{"compound": "C10H8Cl2CuI2N2", "space_group": "P-1", "system": "under uniaxial strain of +0.5% in the [100] direction", "method": "r²SCAN+D3(BJ)", "V/N [Å³/atom]": 13, "experiment": "unstrained C10H8Cl2CuI2N2 (P-1): volume 13.66 Å³/atom (120 K, diffraction)"}
{"compound": "IrLa4O7", "space_group": "C2/m", "system": "at 6 GPa", "method": "DFT-PBEsol", "V/N [Å³/atom]": 14}
{"compound": "Ni2N", "space_group": "P42/mnm", "method": "DFT-r2SCAN", "V/N [Å³/atom]": 10}
{"compound": "Mg2ZnS2Se", "space_group": "I4mm", "method": "DFT-PBEsol", "V/N [Å³/atom]": 18}
{"compound": "AlCo5Ni6", "space_group": "Immm", "method": "DFT-PBEsol", "V/N [Å³/atom]": 11}
{"compound": "Sb4Se7Si", "space_group": "P-3m1", "method": "BEEF-vdW", "V/N [Å³/atom]": 28}
{"compound": "Cu2Al3", "space_group": "P-3m1", "system": "-1.6% biaxial strain in the (10-10) plane", "method": "DFT-r2SCAN", "V/N [Å³/atom]": 14}
{"compound": "CdHg3Se8Zn4", "space_group": "P3m1", "method": "DFT-HSE06", "V/N [Å³/atom]": 26}